First-principles data

LDA run on BaTiO3-based perovskite alloy with 1 Al on the Ti sublattice and 1 F on the O sublattice per 8 formula units, most favorable arrangement found, cell and ions relaxed, space group Cm (No. 8), referred to pseudo-cubic axes a ≤ b ≤ c (remark: not checked against measurements) finished: lattice constant a = 3.914 Å, lattice constant b = 3.914 Å, lattice constant c = 3.984 Å, volume per formula unit = 61.05 Å³, mean bond angle at the anions that join octahedra = 176.0 degrees
r²SCAN+rVV10 run on rutile TiO2 supercell (8 formula units) with 1 Be and 1 W substituting for Ti atoms, space group P1, lowest-energy configuration sampled, fully relaxed at zero pressure, a ≤ b in the parent rutile frame (remark: not checked against measurements; the rutile cell is partly reconstructed) finished: lattice constant a = 4.593 Å, lattice constant b = 4.677 Å, lattice constant c = 2.928 Å, volume per formula unit = 31.45 Å³, largest deviation of a cell angle from 90° = 0.7 degrees
LDA run on La-doped layered hexagonal AlN (4.17% of cation sites, layers held flat), fully relaxed Al46La2N48 supercell, one special quasi-random structure (remark: not checked against measurements) finished: lattice constant a = 3.314 Å, lattice constant c = 4.201 Å
r²SCAN+rVV10 run on perovskite-type PbTiO3, epitaxial (001) film, -1% in-plane biaxial strain, P4mm symmetry, axes a_pc ≤ b_pc (remark: not checked against measurements; functionals give different space groups) finished: lattice constant a = 3.946 Å, lattice constant b = 3.946 Å, lattice constant c = 4.056 Å, volume per formula unit = 63.17 Å³, mean bond angle at the anions that join octahedra = 169.1 degrees
r²SCAN+rVV10 run on wurtzite Al0.67Sc0.33N with 4.17% Mg and 4.17% Si on the cation sublattice, fully relaxed Al28Sc16Si2Mg2N48 supercell, one special quasi-random structure (remark: not checked against measurements) finished: lattice constant a = 3.263 Å, lattice constant c = 5.008 Å
LDA run on rutile-phase TiO2 with 5 substitutional Ge on the Ti sublattice per 8-formula-unit supercell, one quasi-random cell, stress-free, space group Immm, the ideal rutile cell's axes a ≤ b (remark: not checked against measurements) finished: lattice constant a = 4.450 Å, lattice constant b = 4.450 Å, lattice constant c = 2.894 Å, volume per formula unit = 28.65 Å³, largest deviation of a cell angle from 90° = 0.1 degrees
GGA-PBEsol run on perovskite CaTiO3 with 1 Sc for Ti and 1 F for O in 8 formula units, lowest arrangement found, stress-free, space group P1, pseudocubic axes a ≤ b ≤ c (remark: not checked against measurements) finished: lattice constant a = 3.812 Å, lattice constant b = 3.825 Å, lattice constant c = 3.843 Å, volume per formula unit = 56.03 Å³, mean bond angle at the anions that join octahedra = 152.2 degrees, largest deviation of a cell angle from 90° = 1.4 degrees
GGA-PBEsol run on wurtzite GaN with Sr on 8.33% of the cation sites and Si on 8.33% of the cation sites, stress-free, one quasi-random Ga40Sr4Si4N48 cell (remark: not checked against measurements) finished: lattice constant a = 3.221 Å, lattice constant c = 5.251 Å
r²SCAN run on a random fcc Cu0.917Pd0.083 alloy finished: lattice constant a = 3.611 Å, mean Cu-Cu bond length = 2.546 Å, mean Cu-Pd bond length = 2.588 Å, mean Pd-Pd bond length = 2.682 Å
r²SCAN+rVV10 run on B-doped layered hexagonal GaN (8.33% of cation sites, layers held flat), in-plane cell vectors of the wurtzite phase's (0001) plane scaled by +1% biaxial strain, one special quasi-random Ga44B4N48 cell (remark: not checked against measurements) finished: lattice constant a = 3.156 Å, lattice constant c = 5.087 Å
GGA-PBEsol run on wurtzite Zn0.67Mg0.33O in which Na replaces 4.17% of the cations and 2.08% of the O sites are left vacant for charge compensation, fully relaxed Zn30Mg16Na2O47 supercell, one special quasi-random structure (remark: not checked against measurements) finished: lattice constant a = 3.266 Å, lattice constant c = 5.185 Å
HSE06 run on wurtzite GaN in which Ca replaces 6.25% of the cations and 2.08% of the N sites are left vacant for charge compensation, fully relaxed Ga45Ca3N47 supercell, one special quasi-random structure (remark: not checked against measurements) finished: lattice constant a = 3.224 Å, lattice constant c = 5.213 Å
r²SCAN+rVV10 run on perovskite-type SrTiO3 in which hafnium replaces 3 of the titanium atoms in 8 formula units, one SQS realization, zero-stress geometry, s.g. P1, a ≤ b ≤ c in pseudocubic notation (remark: not checked against measurements) finished: lattice constant a = 3.962 Å, lattice constant b = 3.963 Å, lattice constant c = 3.983 Å, volume per formula unit = 62.54 Å³, mean bond angle at the anions that join octahedra = 165.5 degrees, largest deviation of a cell angle from 90° = 0.1 degrees
r²SCAN+rVV10 run on wurtzite GaN with 25% Zn and 25% Ti on the cation sublattice, fully relaxed Ga24Zn12Ti12N48 supercell, one special quasi-random structure (remark: not checked against measurements) finished: lattice constant a = 3.224 Å, lattice constant c = 5.184 Å
r²SCAN run on Mg+Hf co-substituted GaN in the zinc blende structure (cation site fractions: Mg 12.5%, Hf 12.5%), fully relaxed Ga36Mg6Hf6N48 supercell, one special quasi-random structure (remark: not checked against measurements) finished: lattice constant a = 4.580 Å
r²SCAN run on wurtzite GaN with 8.33% Ca and 8.33% Si on the cation sublattice, (0001) thin film under +2% biaxial strain, one quasirandom Ga40Ca4Si4N48 supercell (remark: not checked against measurements) finished: lattice constant a = 3.273 Å, lattice constant c = 5.159 Å
r²SCAN run on Eu-substituted polar orthorhombic Hf0.5Zr0.5O2 with Eu on 18.8% of cation sites and 4.69% of the O sites vacant to compensate it, fully relaxed Hf13Zr13Eu6O61 supercell, one special quasi-random structure (remark: not checked against measurements; the polar phase is strongly distorted; a more distorted form of the stress-free polar phase is lower) finished: lattice constant a = 5.278 Å, lattice constant b = 5.158 Å, lattice constant c = 5.171 Å
r²SCAN run on AlRu [Pm-3m], P = 4 GPa, hydrostatic and constant finished: lattice constant a = 2.964 Å [experiment: AlRu (Pm-3m) at ambient pressure: a = 2.992 Å (diffraction)]
r²SCAN run on zinc-blende AlAs [F-43m] finished: lattice constant a = 5.677 Å [experiment: a = 5.66 Å (zincblende, 291 K)]
r²SCAN+rVV10 run on wurtzite GaN with Sc on 33.3% of the cation sites, (0001) film at 0% biaxial strain, one quasi-random Ga32Sc16N48 cell (remark: not checked against measurements) finished: lattice constant a = 3.299 Å, lattice constant c = 5.190 Å
r²SCAN run on wurtzite GaN with 25% Ca and 25% Hf on the cation sublattice, fully relaxed Ga24Ca12Hf12N48 supercell, one special quasi-random structure (remark: not checked against measurements) finished: lattice constant a = 3.455 Å, lattice constant c = 5.312 Å
RPBE run on hcp Pb [P63/mmc] (remark: the lattice has imaginary phonons at 295 K in one or more functionals) finished: lattice constant a = 3.5837 Å, lattice constant c = 5.9649 Å [experiment: a = 3.48, c = 5.59 Å (diffraction)]
r²SCAN run on wurtzite AlN with 4.17% Sr and 4.17% Sn on the cation sublattice, fully relaxed Al44Sr2Sn2N48 supercell, one special quasi-random structure (remark: not checked against measurements) finished: lattice constant a = 3.159 Å, lattice constant c = 5.053 Å
LDA run on anatase TiO2 with 1 In for Ti and 1 interstitial H in 8 formula units, lowest arrangement found, stress-free, space group Cm, the ideal anatase cell's axes a ≤ b (remark: not checked against measurements) finished: lattice constant a = 3.734 Å, lattice constant b = 3.791 Å, lattice constant c = 9.746 Å, volume per formula unit = 34.48 Å³